Simulation summary

DFT-r2SCAN run on Si2CGe (P-4m2, no. 115), -0.5% strain applied along the [100] axis finished: energy difference ΔE with respect to the unstrained lattice = 0.283 meV/atom, uniaxial stress σ (positive in tension) = -1.102 GPa
DFT-HSE06 run on NaAu2PSe4 (I222, no. 23), at 1.5 gigapascals finished: volume per atom = 25 Å³ per atom
PBEsol+D3 run on GdCuO2 (P6_3/mmc, no. 194), -3% isotropic strain within the (0001) plane finished: magnetization M = 1.8 Bohr magnetons per atom
DFT-r2SCAN run on SiSn (Imm2), at 2 GPa finished: distance from Si to its farthest first-shell neighbor = 2.605 angstrom, volume strain εV = -3.157 %
rVV10 run on Hf2VSe4Te2 (P3m1, no. 156) finished: elastic tensor component C13 = 12.73 GPa, elastic tensor component C33 = 43.08 GPa, elastic tensor component C44 = 11.66 GPa, highest spin moment of any atom = 1.373 μ_B, Poisson's ratio (Voigt–Reuss–Hill average) = 0.263
MS0 run on Cs5K3S2Se2 (Cm, no. 8) finished: calculated bandgap energy = 2.5 eV
DFT-HSE06 run on Mg3VO4 (P2/c, no. 13), -2.4% isotropic strain within the (100) plane finished: magnetization M = 0.0 Bohr magnetons per atom
DFT-r2SCAN run on Ga3B2As4Sb (Imm2, no. 44) finished: mean density of states in a window of roughly ±0.2 eV centred on EF = 0.033 states/eV per atom
AM05 run on Cs2InCl5 (I4mm, no. 107) finished: volume per atom = 38 Å³ per atom
DFT-PBEsol run on TiPtAg (P4/nmm, no. 129) finished: lowest zone-centre optic mode frequency (negative when imaginary) = 77.67 cm⁻¹
DFT-HSE06 run on YIrP2 (I-4m2, no. 119), at the lattice parameters of YNiP2 finished: mean density of states in a window of roughly ±0.2 eV centred on EF = 0.371 states/eV per atom, average electron speed at the Fermi level = 5.592 10⁵ m/s
DFT-r2SCAN run on MgVGe (P4/nmm, no. 129) finished: volume per atom = 17 Å³ per atom
PET-MAD-S 1.6 (machine-learned potential) run on Zr2AgIn (P4/mmm) finished: Voigt–Reuss–Hill shear modulus = 34.64 GPa, Hill Young's modulus EH = 92.59 GPa, elastic tensor component C11 = 120.6 GPa, elastic tensor component C12 = 78.82 GPa, elastic tensor component C13 = 82.46 GPa, elastic tensor component C33 = 119.9 GPa
DFT-r2SCAN run on CaHOBr (P63mc) finished: calculated bandgap energy = 5.2 eV
r2SCAN+D3(BJ) run on CdI2-type silicon(IV) sulfide (P-3m1, no. 164), -0.5% strain applied along the [11-20] axis finished: mean transverse normal strain = 0.089 %
SCAN run on KSrMg4 (F-43m, no. 216) finished: volume per atom = 32 Å³ per atom
AM05 run on Co4GeSi (P4/mmm, no. 123) finished: E_f = -0.1 eV per atom
DFT-HSE06 run on Mg2Hg3S4Te (R3m, no. 160) finished: electron effective mass = 0.12 mₑ
DFT-PBEsol run on Li3SbSeS3 (Cm) finished: εs = 7
vdW-DF3-opt1 run on Ca3GaN (Pm-3m, no. 221) finished: mean density of states in a window of roughly ±0.2 eV centred on EF = 0.754 states/eV per atom
r2SCAN+D3(BJ) run on BPS4 (I222) finished: density = 2.183 g/cm3, mean NN distance = 1.951 angstrom, unit-cell edge length a = 5.233 angstrom, length of lattice vector b = 5.600 angstrom, cell length c = 8.826 angstrom, mean distance between the boron site and the 4 closest atoms = 1.934 angstrom; vs expt.: density 2.12 g/cm³ (α, orthorhombic, calculated from measured lattice parameters, X-ray), a = 5.25, b = 5.6, c = 9.04 Å (diffraction, on the paper's own axes)
DFT-r2SCAN run on CaZnSi2N4 (I-4, no. 82) finished: unit-cell edge length a = 4.848 angstrom, cell length c = 7.636 angstrom, density = 4.028 g/cm3, mean NN distance = 1.863 angstrom
SevenNet-l3i5 (machine-learned potential) run on Ba3SrAsBiO (Imm2, no. 44) finished: volume per atom = 35 Å³ per atom
PBEsol+SOC run on MgScZr (P3m1, no. 156) finished: mean density of states in a window of roughly ±0.2 eV centred on EF = 1.147 states/eV per atom
DFT-HSE06 run on Ba2AgCuAs2 (P-6m2, no. 187) finished: calculated bandgap energy = 0.6 eV
rVV10 run on TaN2F4 (P-1, no. 2), +3% strain applied along the [001] axis finished: mean density of states in a window of roughly ±0.2 eV centred on EF = 0.684 states/eV per atom, energy difference ΔE with respect to the unstrained lattice = 0.594 meV/atom, uniaxial stress σ (positive in tension) = 0.249 GPa
DFT-PBEsol run on Ba2InO3F (P4/nmm, no. 129) finished: εs = 26
DD-r2SCANH run on Rb2KTlI4 (P2/m, no. 10), +1.2% strain applied along the [100] axis finished: calculated min. direct gap = 5.622 eV
WC run on Ga2AlN3 (P3m1, no. 156), at 5 gigapascals finished: calculated bandgap energy = 2.4 eV; vs expt.: Ga2AlN3 (alloy, P63mc): band gap 4.09 eV (film, photoluminescence peak)
DFT-HSE06 run on layered LiMoO2 (R-3m, no. 166), at 4 gigapascals finished: volume per atom = 9 Å³ per atom
CHGNet 0.3.0 (machine-learned potential) run on Sr2Mn2OTe2F2 (I4/mmm) finished: lowest zone-centre optic mode frequency (negative when imaginary) = 10.20 cm⁻¹
r2SCAN+D3(BJ) run on stannic bromide (I-42m, no. 121) finished: lowest zone-centre optic mode frequency (negative when imaginary) = 40.12 cm⁻¹